DFT results

With r2SCAN, we obtain for GeAs₄Te₇ [P3̄m1] a volume per atom of 28.9 Å3/atom.
With LDA, we obtain for Ga₂MgGeN₄ [I4̄2m] a D_calc of 5.41 g/cc and an E_compound − E_competing phases of 22 meV atom⁻¹.
Calculations on SnAuCsSe₃ [C2/m] with r2SCAN+rVV10 yield a D_calc of 5.71 g/cc, an E_compound − E_competing phases of 18 meV atom⁻¹ and a crystal binding energy relative to isolated atoms of 3.38 eV/atom.
With RPBE, we obtain for a (110) slab of L21 AlNbNi₂ a DFT-RPBE adsorption energy E_ads of O of -1.57 eV.
With r2SCAN, we obtain for PaLaBa₂O₆ [Fm3̄m] a D_calc of 6.64 g/cc, an E_compound − E_competing phases of 85 meV atom⁻¹ and a crystal binding energy relative to isolated atoms of 6.63 eV/atom.
Calculations on In₇Te₁₀ [R32] with r2SCAN yield an optical dielectric constant calculated with r2SCAN of 7.86.
Calculations on AgLaSi₂ [Cmcm] with r2SCAN yield a net magnetization of 0.00 μB per atom.
With r2SCAN, we obtain for Sc₂YO₄ [Pm] a shear modulus of 95 GPa and an E-modulus of 240 GPa.
With HSE06, we obtain for ZrNa₂O₃ [C2/c] a theoretical energy gap of 5.44 eV.
Calculations on Sr2CaWO6 [I4/m] with HSE06 yield a theoretical min. direct gap of 4.62 eV. As measured, Sr2CaWO6 (P21/c) has an optical gap of 3.6 eV (at room temperature, from the onset of optical absorption).
With r2SCAN, we obtain for the (10-10) surface of Sr3CrN3 [P63/m] (no spin) a WF of 2.61 eV.
Calculations on ZrOS [P2₁3] with HSE06 yield an E_f of -2.70 eV/atom.
Calculations on a (112̄0) slab of Al₂MnSi [P6₃/mmc] with r2SCAN yield an E_surf of 1.35 J/m^2.
Calculations on AcTe [Fm3̄m] with LDA yield a volume per atom of 35.2 Å3/atom.
Calculations on 6H-IrSrO₃ with PBEsol yield a bulk modulus of 160 GPa. Experimentally, IrSrO3 (Pnma) has a bulk modulus of 187.1 GPa.
With r2SCAN, we obtain for an interstitial C atom (Cᵢ) in Ta₂HfN [P4/nmm] (remark: sensitive to the k-mesh) a C–host binding energy for a single guest atom of 1.58 eV.
Calculations on CsCl-type IrY with revTPSS yield a D_calc of 11.92 g/cc and a total density of states (TDOS) at E_F of 0.43 per eV per atom.
Calculations on a (310) slab of Bi₄Au₃Nd₃ [I4̄3d] with r2SCAN+rVV10 (remark: may be polar) yield an E_surf of 1.10 J/m^2.
Calculations on Bi₃LaO₄Br₄ [Amm2] with r2SCAN+rVV10 yield an E_f of -1.80 eV/atom.
Calculations on Sc₇NiBr₁₂ [R3̄] with r2SCAN+rVV10 (remark: the magnetic order is undecided) yield a net magnetization of 0.05 μB per atom.
Calculations on Mg24Zn8Te31S [R3m] with HSEsol yield a bandgap calculated with spin–orbit coupling (SOC) of 2.37 eV, a D_calc of 4.20 g/cc and an E_compound − E_competing phases of 22 meV atom⁻¹.
With r2SCANh, we obtain for Be₇ZnCd₈O₁₆ [I4̄] a bandgap calculated with spin–orbit coupling (SOC) of 2.49 eV, a D_calc of 6.25 g/cc and an E_compound − E_competing phases of 117 meV atom⁻¹.
Calculations on C₆ON₄ [P2₁/c] with r2SCAN+rVV10 yield a net magnetization of 0.00 μB per atom.
With r2SCAN, we obtain for a (010) slab of CdAg₄Ge₂S₇ [Cc] a r2SCAN molecular adsorption energy of H₂ of -0.07 eV.